With r²SCANh, we obtain for KYbSiS₄ (P2₁, monoclinic) a computed E_gap of 1.17 eV. Measurements on KYbSiS4 (monoclinic) find a band gap of 2.34 eV (single crystal).

With revPBE+D3, we obtain for CaZn₂N₂ (P3̄m1, trigonal) a computed E_gap of 0.85 eV. When it is measured, the band gap is 1.8 eV (trigonal P-3m1, powder, 300 K, diffuse reflectance).

Calculations on Ba₃Bi₂TeO₉ (P3̄c1, trigonal) with HSE06, corrected for spin-orbit coupling yield a computed E_gap of 2.25 eV.

Calculations on elpasolite cesium silver indium chloride (geometry optimized at the r²SCAN+rVV10 level) with LC-ωPBE yield a computed E_gap of 7.46 eV.

With optB88-vdW, we obtain for rock-salt LiBr (Fm-3m) a computed E_gap of 5.03 eV. In the lab, LiBr (Fm-3m) shows a band gap of 7.6 eV (rock salt, mostly low-temperature values).

With G0W0@HSE06, we obtain for Nd₁₀OSe₁₄ (I4₁/acd, tetragonal) (geometry optimized at the r²SCAN+rVV10 level) (remark: 4f levels left out) a computed E_gap of 2.78 eV.

With PBE0, we obtain for Ga₄SnSe₇ (Pc, monoclinic) a computed E_gap of 3.17 eV. When it is measured, the band gap is 2.55 eV.

Calculations on magnesium antimonide (Mg₃Sb₂) (P3̄m1, trigonal) (geometry optimized at the r²SCAN+rVV10 level) with G0W0@PBE yield a computed E_gap of 0.74 eV. Experimentally, it has a band gap of 0.82 eV (α, 298 K).